First-principles data

We ran LDA on L12 NbIr₃ (uniaxially strained by +3% along [110], zero transverse strain) and found that its computed bandgap energy is 0.0 eV.
When Nb₄C₂SeSTe₂ in Cm, no. 8 ((100) in-plane biaxial strain of +1%) is calculated with vdW-DF-cx, the computed bandgap energy is 0.0 eV.
When the Ta-Cr-Mn compound Ta₂Cr₃Mn in R-3m, no. 166 (at the lattice parameters of Ta₂V₃Mn) is calculated with HSE06, the computed bandgap energy is 0.0 eV.
We ran r2SCAN0 on InGaPSb in Pmm2, no. 25 and found that its computed bandgap energy is 1.3 eV.
When the magnesium rhodium nickel carbide MgRh₂NiC in P4/mmm, no. 123 ((110) in-plane biaxial strain of -2.4%) is calculated with HISS, the computed bandgap energy is 0.0 eV.
When the barium lithium silver phosphide Ba₄LiAg₃P₄ in Imm2, no. 44 is calculated with AM05, the computed bandgap energy is 0.4 eV.
In experiments on unstrained WB (β, orthorhombic Bf CrB-type, Cmcm), the band gap is 0 eV (metallic, no gap). We ran HSE06 on beta-WB in Cmcm (+0.5% uniaxial strain along [001]) and found that its computed bandgap energy is 0.0 eV.
In the lab, Mo2GaC (P63/mmc) shows a band gap of 0 eV (a metal, no gap). When the molybdenum gallium carbide Mo₂GaC in R3m, no. 160 is calculated with HSE06, the computed bandgap energy is 0.0 eV.
When Co2RhNi3Mg6 in Immm (+1% biaxial strain in the (001) plane) is calculated with HSE06, the computed bandgap energy is 0.0 eV.
When the beryllium cadmium zinc selenide BeCdZn₃Se₅ in Imm2, no. 44 is calculated with HSE06, the computed bandgap energy is 2.4 eV.
When MgZn3Te4 (alloy, F-43m) is measured, the band gap is 2.4 eV (UV-vis-NIR transmittance). When the magnesium zinc telluride MgZn₃Te₄ in P3m1, no. 156 is calculated with B3PW91, the computed bandgap energy is 2.5 eV.
We ran r2SCAN on AgScGeS4 in I-4 and found that its computed bandgap energy is 1.8 eV.
We ran r2SCAN+D3(BJ)-ATM on the vanadium molybdenum silicide VMoSi₄ in C2/m, no. 12 and found that its computed bandgap energy is 0.0 eV.
When Sr₂BN₂H in R-3m, no. 166 is calculated with M06-SX, the computed bandgap energy is 4.1 eV.
We ran vdW-DF-cx on BaRu2Sn2 in I4/mmm and found that its computed bandgap energy is 0.0 eV.
When NbS2 (phase not stated) is measured, the band gap is 0 eV (a metal, no gap). When 1T-NbS2 in P-3m1 is calculated with HSEsol, the computed bandgap energy is 0.0 eV.